Computed values

When ZrMnCoAl (space group F-43m) is calculated with SevenNet-0 (machine-learned potential), the compression modulus is 134 GPa.
We ran GGA-PBE on zirconium disulfide (space group P6_3mc) (remark: doubtful: it includes the strain energy of another functional's geometry) and found that its formation energy per atom is -1.62 eV/atom. Measurements on ZrS2 (hexagonal, P-3m1) find a formation enthalpy of -577.4 kJ/mol (298 K).
We ran GGA-PBEsol on Bi2CdO4 (space group I4/mmm) (at 4 GPa) and found that its volume per atom is 14.4 Å³/atom. When Bi2CdO4 (I41/amd) at ambient pressure is measured, the volume is 17.49 Å³/atom (293 K, diffraction).
When ordered Ta0.5Nb0.5P (space group Pmm2) (uniaxially strained by +1.6% along [010]) is calculated with GGA-PBE, the volume per atom is 16.0 Å³/atom.
We ran GGA-PBE on ordered W0.4Mo0.6N (space group P-6m2) (uniaxially strained by +0.8% along [0001]) and found that its cell parameter a is 2.865 angstrom, its cell parameter along the c axis is 14.52 angstrom, its theoretical density is 11.68 g cm⁻³, its average nearest-neighbor distance ⟨dNN⟩ is 2.181 angstrom, its smallest first-neighbour distance of nitrogen is 2.162 angstrom and its maximum distance from N to its first-shell neighbors is 2.249 angstrom.
When Na2BiSbO6 (space group R3) (biaxial ε∥ = -1%, (0001) plane) is calculated with r²SCAN, the volume per atom is 13.4 Å³/atom.
We ran r²SCAN on hexagonal close-packed platinum and found that its volume per atom is 15.5 Å³/atom. As measured, Pt (Fm-3m) has a volume of 15.09 Å³/atom (diffraction).
We ran GGA-PBEsol on Cs2RbI3 (space group I4/mmm) (uniaxially strained by -1.5% along [001]) and found that its lowest ω_opt(Γ) (< 0 if imaginary) is 18.38 cm^-1.
When InGa3N3Sb (space group Pmm2) (-0.8% uniaxial strain along [100]) is calculated with GGA-PBE, the maximum distance from Sb to its first-shell neighbors is 3.236 angstrom and the strain averaged over the two transverse directions is 0.297 %.
When a freestanding sheet of Sn3Se5S (under an in-plane biaxial strain of +3%) is calculated with HSE06@PBE (remark: doubtful), the electron affinity is 5.09 eV.
When FeInO3 (space group R32) is calculated with GGA-PBE (remark: not the ground state; doubtful: the gap is so narrow that the bands may be inverted), the directionally averaged hole effective mass (harmonic mean) is 1.701 m0.
When magnesium selenate (space group Cmcm) is calculated with r²SCAN, the lowest ω_opt(Γ) (< 0 if imaginary) is 120.6 cm^-1.